Computed values

[PET-MAD-S 1.6 (machine-learned potential)] Hf2Ti4C3N3 (P1), P_C defect (site 3 of 3), 1 out of 6: substitution energy = 1.15 eV
[PBEsol] matlockite-type BaFBr (P4/nmm), neutral Br interstitial, 24-atom cell: maximum atomic displacement in the host lattice = 0.561 Å
[PBE] Sr4Ti2NbSnO12 (I4/mmm): net spin moment = 0.03 μB/atom
[PET-OMAD-S (machine-learned potential)] BGa2Al3Sb6 (Cm): volume = 26.7 Å^3/atom
[LDA] wurtzite CdSe(10-10) slab (P63mc), 3.7 Å thick film: average nearest-neighbor distance = 2.529 Å, slab thickness d between the centres of the outermost atoms = 1.863 Å, shortest interatomic distance = 2.529 Å
[LDA] intermetallic AuAg2 (Cm), neutral V_Ag defect (site 2 of 8), 36-atom supercell, Au-rich conditions (remark: doubtful: it includes the strain energy of another functional's geometry): defect formation energy = 1.30 eV
[PBEsol] ruthenium telluride RuTe2, slab model of the (010) surface, ≈13 Å thick, Te → S substitution at the outermost Te sites: ionization potential = 4.87 eV
[RPBE] indium aluminum gallium oxide In2AlGaO6 (R3): InGaO3–InAlO3 mixing energy (R32 endmembers as reference) = -1.015 meV/atom
[SCAN] HfWNi4, (100) film, about 8 Å thick ({001} on the underlying tetragonal axes), with Pt for the outermost Ni: N(E) within ~0.2 eV of EF = 0.750 states/eV per atom
[WC] intermetallic TaW(010) slab (Cmmm), 4.6 Å thick film: N(E) within ~0.2 eV of EF = 1.289 states/eV per atom
[PBE] indium phosphide InP, neutral V_P defect, 32 atoms per supercell (remark: doubtful): net spin magnetisation per cell = 0.324 μ_B, largest atomic spin magnetic moment = 0.013 μ_B
[PBEsol+D3] BiSbTe3 (R3m), sheet, 2 layers (remark: doubtful: it includes the strain energy of another functional's geometry): energy of cleavage = 0.59 J/m2
[RPBE] BiSbTeSe2, sheet (remark: doubtful): E_vac − E_CBM = 4.84 eV
[PBEsol] Pb2CGe(11-20) slab (R3m), 4.1 Å thick film: E_vac − E_CBM = 4.00 eV
[PBEsol] Nb2CN(11-20) slab (R-3m), 9.4 Å thick film: specific surface energy = 2.89 J/m2
[PBE] magnesium oxide MgO, (001) surface, 8.4 Å thick film: ionization potential = 5.23 eV [observed: MgO (Fm-3m): ionisation energy = 9.1 eV (UPS)]
[HSE06] intermetallic MoSn2 (P6222) (remark: doubtful: the step to a band edge, which was taken from another method's bands, may not hold here): computed lowest direct band-gap energy E_dir = 0.864 eV
[PBEsol+D3] CuBiSCl2(100) slab (Cmcm), 8.0 Å thick film (remark: doubtful: it includes the strain energy of another functional's geometry): specific surface energy = 0.59 J/m2
[LDA] niobium palladium silicide NbPdSi (Pnma), (001) surface, 15.0 Å thick film: N(E) within ~0.2 eV of EF = 0.696 states/eV per atom
[LDA] GeI2 (R-3m), 2D slab, 2 monolayers: computed lowest direct band-gap energy E_dir = 2.100 eV [observed: bulk GeI2 (P-3m1): band gap = 2.59 eV (optical measurement)]
[PBE] intermetallic BaSn(100) slab (Cmcm), 10.7 Å thick film: E_vac − EF = 2.88 eV
[PBEsol] barium silicide BaSi2 (P6/mmm), Ge_Si defect, 1 out of 24: ⟨d⟩ from the doped site to its 3 NNs = 2.456 Å
[PBEsol] Ge5C (P3m1), neutral C vacancy, 24-atom cell, Ge-rich: defect formation energy = 0.52 eV
[HSE06@PBE] gallium indium nitride Ga3InN4 (Cm), (010) surface, 6.6 Å thick film: computed bandgap energy = 2.15 eV [observed: In0.25Ga0.75N (alloy, wurtzite, P63mc): band gap = 2.71 eV (film, spectroscopic ellipsometry)]
[PBE] CdZn4O5 (Cm), neutral O vacancy (site 2 of 5), 30-atom cell: average outward relaxation of the first-neighbor shell around the defect = -0.146 Å, maximum atomic displacement in the host lattice = 0.424 Å
[PBEsol] indium scandium zinc oxide InScZnO4 (R3m), neutral V_Zn defect, 49 atoms per supercell: net spin magnetisation per cell = 2 μ_B, largest atomic spin magnetic moment = 0.262 μ_B
[r²SCAN+D3(BJ)] gallium aluminum selenide Ga5Al3Se8 (P3m1), Cd_Al defect (site 2 of 3), 1 out of 12: cell length a = 3.767 Å, lattice parameter c = 32.20 Å, ⟨d⟩ from the doped site to its 4 NNs = 2.599 Å, relative change in volume per atom = 0.327 %
[PBE] intermetallic Zr4CoAu (I422), neutral Zr_Co defect, 24 atoms per supercell: average outward relaxation of the first-neighbor shell around the defect = 0.132 Å, maximum atomic displacement in the host lattice = 0.151 Å
[r2SCAN] HfZrCN (P4/mmm), neutral V_N defect, 32 atoms per supercell: average outward relaxation of the first-neighbor shell around the defect = 0.082 Å, maximum atomic displacement in the host lattice = 0.091 Å
[PBE] NiSeS (P21/c): computed bandgap energy = 0.00 eV
[PBE] SiGe2N4 (Imma): volume = 9.6 Å^3/atom
[PET-OMat-S (machine-learned potential)] CuAlGe2P4 (I-4), neutral Cu_Ge defect (site 1 of 2), supercell size: 32 atoms, reference: pure elements: defect formation energy = 1.02 eV